First-principles data

Crystal & Symmetry & Functional & Remark & Result & observed \\
\hline
AsMn$_{2}$Se & I4$_{1}$/amd & r2SCAN & the magnetic order is undecided & site magnetic moment (max.) 4.24 μB; saturation magnetisation μ_0M_s 1.37 T; absolute DOS spin polarization at E$_{F}$ 66 %; energy of the lowest non-ferromagnetic order relative to the ferromagnetic state 3 meV per magnetic atom & - \\
ThPt$_{2}$Si$_{2}$ (thorium platinum silicide) & P4/nmm & r2SCAN & - & average volume per atom 18 Å3/atom & - \\
LiNiCuGa & F-43m & derived from the RPA on formation and cohesion (on PBEsol's orbitals) & - & RPA-calculated energy of formation per atom of lithium -0.97 eV & - \\
Ba$_{2}$YBiO$_{6}$ (barium yttrium bismuth oxide) & I4/m & r2SCAN & - & D$_{calc}$ 7.00 g/cc; E$_{compound}$ − E$_{competing}$ phases -109 meV atom⁻¹; atomisation energy per atom 5.43 eV/atom & - \\
Tl$_{2}$Cd$_{3}$Se$_{4}$ (thallium cadmium selenide) & Ibam & r2SCAN+rVV10 & - & calculated E$_{g}$ (direct) 1.61 eV & - \\
SrTiN$_{2}$ (strontium titanium nitride) & P4/nmm & HSE06 & - & calculated band gap 2.0 eV & band gap = 1.63 eV (polycrystal, optical absorption edge) \\
EuO$_{3}$S & P2$_{1}$/m & r2SCAN+rVV10 & - & D$_{calc}$ 5.66 g/cc; E$_{compound}$ − E$_{competing}$ phases 80 meV atom⁻¹; atomisation energy per atom 5.16 eV/atom & - \\
LiAg3TiSe4 & P-43m & r2SCAN+rVV10 & - & D$_{calc}$ 5.14 g/cc; atomisation energy per atom 3.66 eV/atom & - \\
Cs$_{2}$CaHgBr$_{6}$ (cesium calcium mercury bromide) & Fm$\bar{3}$m & HSE06 & - & calculated band gap 3.0 eV & - \\
KAgBi intermetallic & P6$_{3}$/mmc & r2SCAN & - & site magnetic moment (max.) 0.14 μB; saturation magnetisation μ_0M_s 0.06 T; absolute DOS spin polarization at E$_{F}$ 55 %; energy of the lowest non-ferromagnetic order relative to the ferromagnetic state 6 meV per magnetic atom & - \\
F$_{6}$GeKNa & P4/nmm & r2SCAN & - & formation energy from the elements -3.0 eV/atom & - \\
aluminum diboride & P6/mmm & derived from the RPA on formation and cohesion (on PBEsol's orbitals) & - & −ΔH$_{f}$ per unit mass (RPA) 0.324 kJ/g & - \\
Ba$_{4}$Zn$_{4}$Pb$_{3}$Sb$_{4}$ (barium zinc lead antimonide) & P$\bar{4}$2m & r2SCAN & - & magnetic moment per atom 0.0 μB/atom & - \\
MgAlCrO$_{4}$ (magnesium aluminum chromium oxide) & P4$_{1}$22 & r2SCAN+U & - & D$_{calc}$ 4.01 g/cc; E$_{compound}$ − E$_{competing}$ phases -3 meV atom⁻¹ & - \\
ZnMn$_{4}$O$_{5}$ (zinc manganese oxide) & I$\bar{4}$ & r2SCAN+U & - & calculated band gap 0.9 eV & - \\
antifluorite Li2Te & Fm-3m & diffusion Monte Carlo on cohesion (with LDA's fixed nodes, against r2SCAN+rVV10) & - & cohesive energy correction ΔE$_{coh}$ from diffusion quantum Monte Carlo 0.01 eV/atom & - \\
Na$_{2}$ThS$_{3}$ (sodium thorium sulfide) & P6$_{3}$/mmc & r2SCAN+rVV10 & - & average volume per atom 24 Å3/atom & - \\
laihunite (Fe$_{3}$O$_{8}$Si$_{2}$) & - & r2SCAN & - & average volume per atom 11 Å3/atom & - \\
NiMn$_{2}$PtO$_{6}$ (nickel manganese platinum oxide) & Cmmm & r2SCAN+U & - & magnetic moment per atom 0.4 μB/atom & - \\
GdLuAu$_{2}$Si$_{2}$ (gadolinium lutetium gold silicide) & P$\bar{6}$m2 & r2SCAN & - & calculated band gap 0.0 eV & - \\
Rb$_{3}$Co$_{2}$O$_{5}$ (rubidium cobalt oxide) & P2$_{1}$/m & r2SCAN+U & the magnetic order is undecided & saturation magnetisation μ_0M_s 0.06 T; energy of the lowest non-ferromagnetic order relative to the ferromagnetic state -290 meV per magnetic atom & - \\
ZnNi2Co2O5 & I4/mmm & r2SCAN+U & - & site magnetic moment (max.) 2.58 μB; saturation magnetisation μ_0M_s 0.00 T; energy of the lowest non-ferromagnetic order relative to the ferromagnetic state -82 meV per magnetic atom & - \\
LiNiPdF$_{6}$ (lithium nickel palladium fluoride) & P4$_{2}$nm & r2SCAN & - & D$_{calc}$ 4.71 g/cc; E$_{compound}$ − E$_{competing}$ phases 15 meV atom⁻¹; atomisation energy per atom 3.85 eV/atom & - \\
RaBaTh$_{2}$O$_{6}$ (radium barium thorium oxide) & Imm2 & HSE06 & - & average volume per atom 18 Å3/atom & - \\